## ZnBeSe2 (space group I-42d), +4.5% shear strain between [110] and [001]
r²SCAN results
strain energy per atom: 6.710 meV per atom
shear component of the stress tensor: 2.415 GPa

## Ca$_{3}$MgAs$_{2}$N$_{6}$ (space group P1)
PET-OMat-S (machine-learned potential) results
arithmetic mean of the Voigt and Reuss shear moduli: 45.99 GPa
Young's modulus E in the Hill approximation: 120.3 GPa
ω$_{max}$(Γ) of the simulation cell: 803.6 1/cm
ΔE$_{mix}$ vs. Cmc21 Mg$_{2}$AsN$_{3}$ and Cmc21 Ca$_{2}$AsN$_{3}$: 18.49 meV per atom
ν$_{VRH}$: 0.308
longitudinal acoustic velocity (polycrystalline average): 6.823 km/s

## CuAg$_{2}$Al (space group I4/mmm)
GGA-PBEsol results
average volume per atom: 14.8 Å³/atom

## CuAlBr$_{4}$ (space group I$\bar{4}$)
LDA+U results
elastic stiffness constant C$_{33}$: 31.54 GPa
elastic stiffness constant C$_{44}$: 16.00 GPa
ν$_{VRH}$: 0.254
longitudinal acoustic velocity (polycrystalline average): 2.643 km/s
transverse acoustic velocity v$_{T}$ in polycrystalline form: 1.517 km/s
elastic-constant Debye temperature T$_{D}$: 169.1 K

## Na3InP2 (space group Ibam)
HSE results
computed bandgap: 1.52 eV
observed: Na3InP2 (P21/c): band gap 1.37 eV (powder, UV-Vis reflectance)

## ZrAu$_{2}$Zn (space group Fm$\bar{3}$m)
r²SCAN results
DOS near E$_{F}$ (about ±0.2 eV): 0.387 states/eV per atom
mean Fermi speed: 7.138 10⁵ m/s
direction-averaged Drude plasma frequency: 5.507 eV
direction-averaged ρλ: 12.42 10⁻¹⁶ Ω m²

## SnB$_{2}$ZrS$_{3}$O$_{3}$ (space group P1)
PBE0-1/3 results
computed lowest direct band-gap energy E$_{dir}$: 4.446 eV
arithmetic mean of the Voigt and Reuss shear moduli: 19.62 GPa
Young's modulus E in the Hill approximation: 50.84 GPa
ν$_{VRH}$: 0.296
longitudinal acoustic velocity (polycrystalline average): 4.426 km/s
transverse acoustic velocity v$_{T}$ in polycrystalline form: 2.385 km/s

## W$_{2}$O$_{2}$Cl$_{3}$F$_{3}$ (space group Pm)
r²SCAN results
computed bandgap: 0.00 eV

## Ir$_{2}$CoNi (space group C2/m), +1.5% uniaxial strain along [100], other dimensions held
BLYP results
DOS near E$_{F}$ (about ±0.2 eV): 1.403 states/eV per atom
mean Fermi speed: 3.286 10⁵ m/s
spin polarization near the Fermi level: -13.75 %
maximum site-projected spin moment: 1.618 Bohr magnetons

## InGa$_{2}$NAs$_{2}$ (space group Imm2), +1.12% shear strain between [100] and [001]
r²SCAN results
average nearest-neighbor distance ⟨d$_{NN}$⟩: 2.280 Å
d$_{min}$(N–first shell): 2.110 Å
first-shell N bond distance (max.): 2.241 Å

## ZrPtNiZn (space group I$\bar{4}$m2)
MS-B86bl results
DOS near E$_{F}$ (about ±0.2 eV): 0.611 states/eV per atom
mean Fermi speed: 4.665 10⁵ m/s

## BaCu$_{2}$Sn (space group R$\bar{3}$m)
HSE results
DOS near E$_{F}$ (about ±0.2 eV): 0.249 states/eV per atom
mean Fermi speed: 7.590 10⁵ m/s

## Hf$_{2}$CN$_{4}$ (space group P$\bar{3}$m1), +1% uniaxial strain along [0001]
HSE results
computed lowest direct band-gap energy E$_{dir}$: 3.882 eV
strain energy per atom: 1.033 meV per atom
uniaxial stress (+ tensile, − compressive): 2.913 GPa

## NbPO5 (space group P4/nmm), +1.6% biaxial strain in the (100) plane
r2SCAN+D3(BJ)-ATM results
computed lowest direct band-gap energy E$_{dir}$: 3.958 eV

## In$_{4}$Al$_{2}$NP$_{5}$ (space group Pm)
GGA-PBEsol results
K$_{0}$: 79 GPa

## PdNi$_{2}$AgSn$_{2}$ (space group Cmmm)
LDA results
DOS near E$_{F}$ (about ±0.2 eV): 0.520 states/eV per atom